How well do first-principles methods describe vacancy-ordered double perovskite Cs2PdBr6 (Fm-3m)?

### Band gap
| source | value | notes |
|---|---|---|
| rev-vdW-DF2 | 0.49 eV | calculated |
| DFT (PBE) | 0.67 eV | calculated |
| an optimally tuned hybrid with spin-orbit coupling | 2.25 eV | calculated |
| optB86b-vdW | 0.50 eV | calculated |
| DD-r²SCANH with spin-orbit coupling | 2.41 eV | calculated |
| DFT (PBEsol) | 0.61 eV | calculated |
| HSEsol | 1.54 eV | calculated |
| WC | 0.63 eV | calculated |
| HSE06+D3 | 1.56 eV | calculated |
| hybrid DFT (HSE06) | 1.50 eV | calculated |
| vdW-DF-cx | 0.55 eV | calculated |
| DFT (LDA) | 0.37 eV | calculated |
| GW (G0W0@PBE) | 2.35 eV | calculated |
| DFT (r2SCAN) | 0.88 eV | calculated |
| lab | 1.6 eV | - |
| lab | 1.58 eV | single crystal, diffuse reflectance |

### Highest zone-center phonon (calculated without LO-TO splitting)
| source | value | notes |
|---|---|---|
| DFT (r2SCAN) | 244.9 cm⁻¹ | calculated |
| PET-OMAD-S (machine-learned potential) | 256.6 cm⁻¹ | calculated |
| DFT (PBEsol) | 255.5 cm⁻¹ | calculated |
| PET-MAD-S 1.6+D3(BJ) (machine-learned potential) | 252.2 cm⁻¹ | calculated |
| lab | 255 cm⁻¹ | powder, far-infrared ATR peak |

### Lattice constant a
| source | value | notes |
|---|---|---|
| DFT (PBEsol) | 10.57 Å | calculated |
| lab | 10.62 Å | - |
| lab | 10.64 Å | K2PtCl6 type |